DFT results

When HfSSe (P3m1) (+1% biaxial strain in the (0001) plane) is calculated with MACE-MPA-0+D3(BJ) (machine-learned potential) (remark: without LO-TO splitting), the ω_max(Γ) is 300 cm^-1.
We ran PBEsol on ZnSe (P63mc) (on the lattice of ZnS) (remark: without LO-TO splitting) and found that its ω_max(Γ) is 289 cm^-1. When unstrained ZnSe (zinc blende, F-43m) is measured, the highest zone-centre phonon is 205 cm⁻¹ (powder, 300 K, Raman scattering).
When BN (Fmm2) (-2% uniaxial strain along [010]) is calculated with LDA (remark: without LO-TO splitting), the ω_max(Γ) is 1380 cm^-1. Measurements on unstrained BN (hexagonal layered (h-BN), P63/mmc) find a highest zone-centre phonon of 1365 cm⁻¹ (powder, Raman spectroscopy).
When hexagonal GeTiO4 (P63mc, #186) is calculated with PBEsol (remark: without LO-TO splitting), the ω_max(Γ) is 1028 cm^-1.
When tetragonal NiS (nickel(II) sulfide) (P42/mmc, #131) is calculated with PBEsol (remark: without LO-TO splitting), the ω_max(Γ) is 422 cm^-1. Measurements on NiS (R3m) find a highest zone-centre phonon of 370 cm⁻¹ (Raman).
We ran AM05 on cubic Cu3SbS4 (I-43m, #217) (remark: without LO-TO splitting) and found that its ω_max(Γ) is 363 cm^-1. Measurements on Cu3SbS4 (I-42m) find a highest zone-centre phonon of 340 cm⁻¹ (nanostructure, micro-Raman).
We ran MACE-MPA-0 (machine-learned potential) on monoclinic Zn2CuMgO4 (Cm, #8) (remark: without LO-TO splitting) and found that its ω_max(Γ) is 507 cm^-1.
We ran MACE-MPA-0 (machine-learned potential) on rhombohedral Zn3Mg2O5 (R3m, #160) (remark: without LO-TO splitting) and found that its ω_max(Γ) is 563 cm^-1.